Computed values

Crystal  Symmetry  System  Theory  Remark  Result  experiment
Rh₃Ru on Ru(0001)  -  -  RPBE  -  d-band center -1.88 eV; lowest exchange energy Eex with the second layer 0.45 eV  -
tetragonal anhydrous sodium tetraborate  No. 110  -  r2SCAN  -  net spin moment 0.00 Bohr magnetons per atom  -
cubic La₃Mg  No. 221  -  PBE  -  calculated bandgap 0.00 eV  -
rhombohedral ScInF₆  No. 148  gap: HSE06, wavelength: 589, thickness: 500  r²SCAN+rVV10  -  calculated EP at the smallest direct gap 0.00 eV  -
triclinic KVTeO₅  No. 2  -  r2SCAN  -  energy gain on self-trapping of an excess electron 1.16 eV; self-trapped electron level depth 2.42 eV; V-site electron polaron level below the conduction band edge 2.42 eV  -
InSe, doped with 10^17.45 cm⁻³ Cd, grown at 650 °C with anion share 0.8  -  -  HSE06 defect energies in mass action  in holes, at the solubility limit  log₁₀ of the upper limit on doping in cm⁻³ 16.79  -
Al2O3: the α-Al2O3(0001) surface with 1 F, 1 O and 1 H added, structure 84c688  -  -  Ours   (PBEsol)  -  relative energy (starting structure = 0) -1.28 eV  -
(0001) rhombohedral Ca₂HgBr₆ surface  No. 148  against: CdTe  HSE06, with the vacuum from r²SCAN+rVV10  -  E_vac − E_VBM (HSE06) 7.96 eV; electron affinity (EA) from the HSE06 hybrid functional 4.56 eV  -
(130) orthorhombic Pd₅P surface  No. 63  -  PET-MAD (on structures that it relaxed, not DFT)  -  activation energy for dissociative chemisorption of CH₄(g) (ML potential energies and geometries) 0.64 eV; MLIP activation barrier Ea for dissociation of adsorbed CH₄ at MLIP-optimized geometries 0.90 eV  -
(111) cubic nickel monohydride surface  No. 225  no spin  r²SCAN+rVV10  -  surface energy 1.67 J m⁻²  -
HfO2: monoclinic HfO2 with 2 N and 1 O added, structure e3bb1f  -  -  Ours   (PBEsol)  -  relative energy (starting structure = 0) 0.84 eV  -
tetragonal PrNiBC  No. 129  -  r2SCAN  -  calculated density 6.90 g/cm3; formation energy ΔEcp relative to the most competing phases 18 meV/atom; density of states at the Fermi level 0.22 per eV per atom  -
orthorhombic Th₃Ir₃Sn₂Ge  No. 38  -  PBEsol  -  volume 21.4 Å3/atom  -
hexagonal molybdenum monoarsenide  No. 187  -  r2SCAN  -  net spin moment 0.00 Bohr magnetons per atom  -
40-µm-thick zinc-blende AlGaN₂ drift layer with a doping concentration of 2×10¹⁵ cm⁻³  -  -  PBE bands corrected to HSE06 with PBE electron-phonon scattering, in energy-diffusion and device equations  -  BV 7030 V; E_max at breakdown 2.58 MV/cm  -
tetragonal Ta₄N₅  No. 87  -  r2SCAN  -  net spin moment 0.00 Bohr magnetons per atom  -
rhombohedral Hg₂InTaO₆  No. 148  -  r2SCAN  -  calculated density 10.28 g/cm3; formation energy ΔEcp relative to the most competing phases 65 meV/atom; cohesive energy 4.51 eV/atom  -
(112) tetragonal SrAu₂Si₂ surface  No. 139  -  PBE  -  electron work function 4.01 eV  -
orthorhombic Li₂CdCl₄  No. 74  -  r²SCAN+rVV10  -  net spin moment 0.00 Bohr magnetons per atom  -
Cs3Li2Y5O10  R3m  -  r2SCAN  -  calculated density 5.15 g/cm3; formation energy ΔEcp relative to the most competing phases 46 meV/atom; cohesive energy 5.67 eV/atom  -
rhombohedral CuCdI₃  No. 166  -  optB86b-vdW  -  volume 32.0 Å3/atom  -
TiRe (B2) at Re richness 0.2  -  -  Ours   (PBE, five facets)  -  average surface energy per unit area 1.64 J m⁻²; exposure percentage of the dominant crystal planes 91.8 %; mean surface stress 0.477 N/m  -
cubic Rb₂LiScCl₆  No. 225  -  HSE06  -  calculated lowest direct bandgap 5.35 eV  -
Be2TeSe  Pna21  -  HSE06  -  calculated bandgap 3.44 eV  -
zircon-type dysprosium orthoarsenate  -  -  r2SCAN  -  volume 13.0 Å3/atom  volume = 13.10 Å³/atom (diffraction)
surface with H₃CO–Si(O)–Si–NH₂ dimers  -  -  PBE  -  energy cost of strain and steric crowding 0.92 eV per dimer; ionization energy EI 3.75 eV  -
tetragonal Y₂MgGe₂  No. 127  -  r2SCAN  -  calculated density 5.16 g/cm3; formation energy ΔEcp relative to the most competing phases -26 meV/atom; cohesive energy 4.42 eV/atom; density of states at the Fermi level 0.25 per eV per atom  -
rhombohedral Ca₃Pt₂  No. 148  -  r2SCAN  -  calculated density 6.78 g/cm3; formation energy ΔEcp relative to the most competing phases -17 meV/atom; cohesive energy 4.43 eV/atom; density of states at the Fermi level 0.38 per eV per atom  -
La2Ru2Ge2N  P-4m2  no spin  r2SCAN  -  E_f -0.74 eV/atom  -
C impurity in Al₃₂In₄N₃₆  -  -  VASP (PBE+U)  -  energy level above the valence-band maximum (VBM) 1.570 eV; capture barrier for holes 0.608 eV; log10 of the capture coefficient for holes -10.5 cm³/s; deep-level transient spectroscopy (DLTS) peak temperature 827 K  -
tetragonal Y₅Ni₂Sb  No. 140  -  r2SCAN  -  calculated density 5.81 g/cm3; formation energy ΔEcp relative to the most competing phases 9 meV/atom; cohesive energy 4.61 eV/atom; density of states at the Fermi level 0.81 per eV per atom  -
orthorhombic CaGe  No. 62  -  r2SCAN  -  E_f -0.74 eV/atom  -